the Mg8Tl(33-1) surface (C2/m) was studied in DFT (r2SCAN), where its surface energy equals 0.6 J m-2.

Within DFT (r2SCAN), ordered TiGe0.75Si0.25 (P21/m) is found to have a shear modulus of elasticity of 85 GPa and a modulus of elasticity of 211 GPa.

Within r²SCAN+rVV10, the ordered MoTe1.5Se0.5(0001) surface (P3m1) (against: water) (remark: edges about 0.4 eV higher on a face of like energy) is found to have an ionization potential (semilocal DFT) of 5.06 eV and an E_vac − E_CBM (semilocal DFT) of 4.39 eV.

Ruddlesden-Popper Sr3Fe2O6 (I4/mmm) (start: r²SCAN) was studied in spin-polarised G0W0 from r²SCAN (with r²SCAN+U's spin-orbit coupling added), where its r2SCAN+G0W0 band gap with SOC equals 2.70 eV, its energy separation between spin-up and spin-down conduction band minima from single-shot GW on r2SCAN with SOC equals 0.00 eV and its onset of unoccupied d states measured from the conduction band bottom (G0W0+SOC, r2SCAN starting point) equals 0.00 eV.

tetragonal Sr2NiWO6 was studied in hybrid DFT (HSE06), where its calculated direct band gap equals 4.33 eV. Experimentally, it has an optical gap of 3.17 eV (from a Tauc plot for direct transitions, at room temperature, by diffuse reflectance, on a powder).

BiCuP2Se6 (R-3) was studied in r²SCAN+rVV10, where its bulk modulus K equals 28 GPa.

YCoO3 (Pnma) was studied in r²SCAN+U, where its E_form equals -2.6 eV/atom.

Within r²SCAN+rVV10, ZrHg (P4/mmm) is found to have a bulk modulus K of 115 GPa.